Q: What does DFT-HSE06 give for Ti4BN3 (#221)?
A: The formation enthalpy is -1.57 eV per atom.

Task: estimate the DFT-r2SCAN result for TiSn3S4Se4 (#156).
Answer: m_e* 0.70 m₀

Q: What does rMS-RPBEl give for TaAg (P4/mmm)?
A: The formation enthalpy is 0.34 eV per atom.

Task: estimate the DFT (LDA) result for Se (C2).
Answer: volume 23.0 Å^3/atom
When Se (P21/c) is measured, the volume is 29.81 Å³/atom (299 K, diffraction).

Q: What does DFT-HSE06 give for Zr2ZnC (#194)?
A: The calculated energy gap is 0.00 eV.

Task: estimate the PET-OMat-S (machine-learned potential) result for Ir4P4TeS3 (R3).
Answer: v_t (polycrystal) 3.494 km/s and θ_D^el 454.3 K

Task: estimate the DFT-r2SCAN result for Zr6PdSb (#200).
Answer: resistivity ρ at 300 K 66.0 μΩ cm

Task: estimate the r2SCAN-L result for SiS2 (P3221) (at 3 GPa).
Answer: volume 19.9 Å^3/atom
When SiS2 (I-42d) at ambient pressure is measured, the volume is 21.34 Å³/atom (diffraction).